With PET-OMAD-S (machine-learned potential), we obtain for Ba3Ca [P63/mmc] a V/N of 53.7 Å^3/atom.
Calculations on YNbO4 (yttrium niobium oxide) [#115] (under 4 GPa) with MACE-MPA-0 (machine-learned potential) yield a V/N of 11.5 Å^3/atom. When YNbO4 (C2/c) at ambient pressure is measured, the volume is 12.36 Å³/atom (diffraction).
Calculations on Sn5S4Se [I4/mmm] with DFT-LDA yield a V/N of 23.7 Å^3/atom.
Calculations on LuAlGeO5 [#38] (under 6 GPa) with AM05 yield a V/N of 11.6 Å^3/atom.
With DFT-LDA, we obtain for Ga2AlPAs2 [#156] a V/N of 21.4 Å^3/atom.
With vdW-DF-C09, we obtain for AgAsCl4 [#2] a V/N of 22.7 Å^3/atom.
Calculations on GdCu8P4 (gadolinium copper phosphide) [#87] with PBE+U yield a V/N of 14.4 Å^3/atom.
Calculations on HgZnSeTe [P3m1] with MACE-MPA-0 (machine-learned potential) yield a V/N of 30.2 Å^3/atom.
Calculations on ScInGa2S6 (scandium indium gallium sulfide) [#164] with DFT (PBE) yield a V/N of 21.5 Å^3/atom.
Calculations on GaAl2PAs2 [#119] (under biaxial strain of +1% in the (001) plane) with r2SCAN meta-GGA yield a V/N of 22.2 Å^3/atom.
With DFT-LDA, we obtain for Mo4S5Se3 [#6] (Pm atomic arrangement with 55% mixed pairs) a V/N of 18.0 Å^3/atom.
Calculations on NaLiNb2O4 [P-3m1] with DFT (PBE) yield a V/N of 10.4 Å^3/atom.
With SevenNet-l3i5 (machine-learned potential), we obtain for W [Im-3m] a V/N of 16.2 Å^3/atom. As measured, it has a volume of 15.85 Å³/atom (298 K, diffraction).
Calculations on hexagonal MgB2 (under uniaxial strain of +4.5% in the [1-100] direction) with PET-OMAD-S (machine-learned potential) yield a V/N of 9.8 Å^3/atom. Experimentally, unstrained MgB2 (P6/mmm) has a volume of 9.68 Å³/atom (diffraction).
Calculations on SnGeTe2 [R-3m] with PET-OMat-S (machine-learned potential) yield a V/N of 29.9 Å^3/atom.
With DFT (PBEsol), we obtain for Ge3Si [P-4m2] a V/N of 22.2 Å^3/atom.
With GFN1-xTB (tight binding), we obtain for B1 AlAs a V/N of 16.6 Å^3/atom. Experiment gives AlAs (F-43m) a volume of 22.67 Å³/atom (diffraction).
Calculations on ZnB4Sn [#47] with rev-vdW-DF2 yield a V/N of 11.1 Å^3/atom.
Calculations on α-quartz GeO2 with DFT-LDA yield a V/N of 12.5 Å^3/atom. Experimentally, GeO2 (P3221) has a volume of 13.53 Å³/atom (diffraction).
Calculations on CuSn3 [P63/mmc] with PET-OMat-S (machine-learned potential) yield a V/N of 25.1 Å^3/atom.
Calculations on SnGe (tin germanide) [#8] with GFN1-xTB (tight binding) yield a V/N of 20.5 Å^3/atom.
Calculations on Ta2CN [#129] (under biaxial strain of +2% in the (100) plane) with WC yield a V/N of 11.1 Å^3/atom.
Calculations on MgO2 (magnesium oxide) [#205] with DFT (PBE) yield a V/N of 9.9 Å^3/atom.
Calculations on HfSiC2 [#186] (under uniaxial strain of +3% in the [11-20] direction) with CHGNet 0.3.0 (machine-learned potential) yield a V/N of 12.8 Å^3/atom.